Computed values

crystal  symmetry  system  measured  method  remark  result
ZrSnSe4  #164  (0001)-plane biaxial strain: +2%  -  PBE+D3(BJ)  -  cell volume per atom 26 Å^3/atom
ZrNbN2  #187  uniaxially strained by +4.5% along [11-20]  -  PW91  -  theoretical energy gap 0.0 eV
CrB2 (chromium diboride)  #194  -  CrB2 (P6/mmm): volume 7.82 Å³/atom (diffraction)  PBE  -  cell volume per atom 8 Å^3/atom
Ti2MoN3  #71  -  -  MACE-MPA-0 (machine-learned potential)  -  cell volume per atom 10 Å^3/atom
Al4SbP3  P-43m  +1% uniaxial strain along [001]  -  MACE-MPA-0+D3(BJ) (machine-learned potential)  without LO-TO splitting  highest optical phonon frequency at Γ 399 cm⁻¹
Cs6CuZnCl10  #121  -  -  PET-OMat-S (machine-learned potential)  -  formation enthalpy -1.8 eV per atom
KTiPI  #160  -  -  LDA  -  net magnetic moment μ 0.2 μB/atom
SmTe (samarium monotelluride)  #225  -  band gap 0.65 eV  r2SCAN  -  theoretical energy gap 0.0 eV
InAl5As6  P3m1  +1.2% shear strain between [1-100] and [11-20]  -  PBEsol  -  theoretical direct band gap 0.984 eV
ScAlO3 (scandium aluminate)  #155  -  -  PW91  doubtful  harmonic average of the effective mass of holes over crystal directions 1.764 m_e
Sb2Se3 (antimony(III) selenide)  -  2D sheet  -  HSE06@PBE  -  theoretical energy gap 1.2 eV
Au4CuAl5  #187  -  -  PBE  doubtful: it includes the strain energy of another functional's geometry  formation enthalpy -0.2 eV per atom
Sr2CaMoO6  #225  -  -  PBEsol  without LO-TO splitting  highest optical phonon frequency at Γ 856 cm⁻¹
rock salt sodium bromide  #225  -  bulk modulus 19.6 GPa (adiabatic)  revPBE  -  bulk modulus B0 16 GPa
ScRuFe2O6  #146  -  -  PBE  -  cell volume per atom 11 Å^3/atom
β-Si3N4  P63/m  +1.5% shear strain between [11-20] and [1-100]  unstrained Si3N4 (c (cubic), Fd-3m): band gap 4.8 eV  HSE06@PBE  -  theoretical direct band gap 6.032 eV
V2ZrSnH2  #25  -  -  PBE  -  average DOS within approximately ±0.2 eV of the Fermi level 0.588 states/eV per atom
ordered Mg0.4Hg0.6Te  #44  -  -  PBEsol  -  electron effective mass m* 0.04 m_e
B5P3As2  #160  -  -  GFN1-xTB (tight binding)  -  theoretical direct band gap 2.889 eV
ordered AsGa0.75Al0.25N2  #81  -  -  PET-MAD-S 1.6 (machine-learned potential)  -  minimum optical phonon frequency ω_min at the Γ point (imaginary modes negative) -240.8 cm⁻¹
Zn2SeTe  P3m1  -1.5% biaxial strain in the (11-20) plane  unstrained ZnSe0.5Te0.5 (alloy, F-43m): band gap 2.3 eV  r2SCAN  -  theoretical energy gap 1.0 eV
AgHfS2  #160  -  -  PBE  -  cell volume per atom 19 Å^3/atom
cubic K2SnCl6  Fm-3m  -  volume 27.64 Å³/atom (diffraction)  PET-OMat-S (machine-learned potential)  -  cell volume per atom 30 Å^3/atom
Au3Cd  #221  external pressure of 12 GPa  -  vdW-DF-C09  -  average DOS within approximately ±0.2 eV of the Fermi level 0.284 states/eV per atom